DFT results

In the lab, GeO2 (rutile, P42/mnm) shows a band gap of 4.68 eV. We ran HSE06+D3(BJ) on GeO2 (P-3m1) and found that its calculated direct band gap is 5.508 eV. We ran DFT (PBEsol) on FrOsF6 (R-3m) and found that its elastic stiffness constant C44 is 2.72 GPa, its maximum site-projected spin moment is 1.587 μ_B, its Poisson's ratio (Voigt–Reuss–Hill average) is 0.318, its longitudinal acoustic velocity (polycrystalline average) is 1.857 km s⁻¹, its transverse sound velocity vt of the polycrystalline aggregate is 0.960 km s⁻¹ and its elastic-constant Debye temperature TD is 118.4 K. We ran SevenNet-0+D3(BJ) (machine-learned potential) on BiSb₃STe₅ (Pm, No. 6) (+2.4% [001] uniaxial strain) and found that its E_strain is 1.516 meV per atom and its applied uniaxial stress (σ > 0 for tension) is 0.620 GPa. When RbMg₄P₂As (P4/mmm, No. 123) is calculated with PBEsol+D3(BJ), the modulus of rigidity (Hill average) is 23.24 GPa, the isotropic Young's modulus in the Voigt–Reuss–Hill (VRH) scheme is 57.36 GPa, the elastic stiffness constant C11 is 97.30 GPa, the elastic stiffness constant C12 is 19.00 GPa and the elastic stiffness constant C13 is 13.55 GPa. When yttrium dialuminide (YAl₂) (P6₃/mmc, No. 194) is calculated with DFT (r2SCAN), the phonon resistivity ρph perpendicular to c at room temperature is 27.54 μΩ cm, the 300 K lattice-scattering resistivity along c is 23.16 μΩ cm, the EPC constant λ is 0.364 and the 300 K electron mean free path is 6.810 nm. We ran DSH on C₅H₃ClN₂O₂ (P1, No. 1) (external pressure of 2 GPa) and found that its calculated energy gap is 4.85 eV. When MgPt₂Co (C2/m, No. 12) is calculated with r²SCAN+rVV10, the near-Fermi-level density of states (DOS, window half-width ≈ 0.4 eV) is 0.567 states/eV per atom, the near-EF spin polarization is -45.76 % and the maximum site-projected spin moment is 2.122 μ_B. When Mg2Cd5Se7 (R3m) is calculated with HISS, the calculated direct band gap is 2.234 eV. We ran hybrid DFT (HSE06) on LaCu₄In (F-43m, No. 216) ((001)-plane biaxial strain: +1%) and found that its calculated energy gap is 0.25 eV. When Gd₃NiAg₂ (P4/mmm, No. 123) is calculated with DFT (r2SCAN), the transverse sound velocity vt of the polycrystalline aggregate is 1.600 km s⁻¹ and the elastic-constant Debye temperature TD is 189.3 K. In the lab, unstrained MgGeO3 (phase not stated) shows a refractive index of 1.759 (at 589 nm, greatest principal value). When post-perovskite MgGeO3 (Cmcm) (-1% biaxial strain in the (010) plane) is calculated with DFT (PBEsol), the lowest Γ-point phonon frequency excluding acoustic modes (imaginary reported as negative) is 121.6 cm-1, the relative permittivity εr (electronic contribution, averaged over directions) is 3.970 and the n∞ (orientational average) is 1.992. When Ta₄N₃ (I4/mmm, No. 139) is calculated with DFT (r2SCAN), the ρ is 15.45 g/cm^3, the nearest-neighbor distance averaged over all atoms is 2.166 angstrom, the lattice parameter a is 4.381 angstrom, the c is 8.577 angstrom and the mean first-shell distance ⟨R⟩ for the Ta site is 2.195 angstrom. We ran hybrid DFT (HSE06) on NbZrSnSe6 (R3) and found that its near-Fermi-level density of states (DOS, window half-width ≈ 0.2 eV) is 0.214 states/eV per atom. We ran DFT (PBEsol) on Pt₂Cu₅Ni (I4/mmm, No. 139) ((100)-plane biaxial strain: +2%, cell clamped out of plane) and found that its calculated energy gap is 0.00 eV. We ran DFT (r2SCAN) on SrNbNO₂ (I4cm, No. 108) (-0.5% [110] uniaxial strain) and found that its lowest Γ-point phonon frequency excluding acoustic modes (imaginary reported as negative) is 74.15 cm-1. Measurements on ZnTe (F-43m) find a volume of 28.08 Å³/atom (diffraction). When zinc telluride (ZnTe) (P4₂/mnm, No. 136) is calculated with SOGGA11, the average volume per atom is 32.3 A^3/atom. We ran DFT (PBEsol) on RbNa₅H₆ (P-62m, No. 189) and found that its Γ-point frequency of the computational cell's topmost phonon branch is 960.8 cm-1. When ScAgS₂ (P-42₁m, No. 113) is calculated with DFT (PBEsol), the directionally averaged hole effective mass (harmonic mean) is 0.515 mₑ, the modulus of rigidity (Hill average) is 37.35 GPa, the isotropic Young's modulus in the Voigt–Reuss–Hill (VRH) scheme is 97.03 GPa, the elastic stiffness constant C11 is 125.1 GPa and the elastic stiffness constant C12 is 54.74 GPa. When Ga₃Al₄P₇ (R3m, No. 160) is calculated with DFT (r2SCAN) (remark: without LO-TO splitting), the ω_max(Γ) is 481 cm-1. When Ti3Mo2 (R-3m) (-1% biaxial strain in the (0001) plane) is calculated with hybrid DFT (HSE06) (remark: without LO-TO splitting), the ω_max(Γ) is 258 cm-1. We ran DFT (LDA) on TiMoS₂Te₂ (P3m1, No. 156) and found that its near-Fermi-level density of states (DOS, window half-width ≈ 0.2 eV) is 0.403 states/eV per atom. We ran hybrid DFT (HSE06) on Al₄NP₂Sb (P3m1, No. 156) (using the Ga₄NP₂Sb cell parameters) (remark: without LO-TO splitting) and found that its ω_max(Γ) is 717 cm-1. We ran DFT (r2SCAN) on LuSnSbO6 (P312) and found that its effective mass of electrons is 0.34 mₑ. We ran PET-MAD-S 1.6 (machine-learned potential) on hafnium lead carbide MAX phase ((0001)-plane biaxial strain: +1.5%, cell clamped out of plane) (remark: without LO-TO splitting) and found that its ω_max(Γ) is 549 cm-1.